Computed values

We ran HSE06+D3 on Sn4GeS5Se5 (space group Cm) and found that its mean spacing of the layers is 6.199 Å.

When C substituting for Se in tetradymite-type Bi2Te2Se (space group R-3m) (1 in 7) is calculated with HSE06+D3(BJ) (remark: doubtful), the computed widest gap near the Fermi level is 0.534 eV and the computed gap between filled and empty levels is 0.534 eV. In experiments on undoped Bi2Te2Se (kawazulite, rhombohedral tetradymite-type, R-3m), the band gap is 0.3 eV (single crystal, 295 K, infrared reflectance with Kramers-Kronig analysis).

When Zn2Rh2Mg (space group P4/mbm, No. 127) is calculated with DFT-HSE06 (remark: doubtful: it includes the strain energy of another functional's geometry), the formation energy is -0.52 eV per atom.

When Hf4P5 (space group I4/m, No. 87) is calculated with TPSS, the volume is 19.4 Å³ per atom.

When a (010) slab of CaCs2ClI3 (space group Immm, No. 71) (12.1 Å thick film) is calculated with PET-OMAD-S (machine-learned potential), the surface energy is 0.11 J/m².

We ran DFT-PBEsol on TiLu2MgO6 (space group P21/c, No. 14) and found that its electron effective mass is 1.71 electron masses.

When a (10-10) slab of barium hafnium sulfide (space group R-3c, No. 167) (6.1 Å thick film) is calculated with DFT-HSE06, the surface energy is 0.63 J/m².

We ran DFT-HSE06 on a (001) slab of InCaF6 (space group Fm-3m, No. 225) (4.3 Å thick film) (remark: doubtful: it includes the strain energy of another functional's geometry) and found that its surface energy is 0.27 J/m².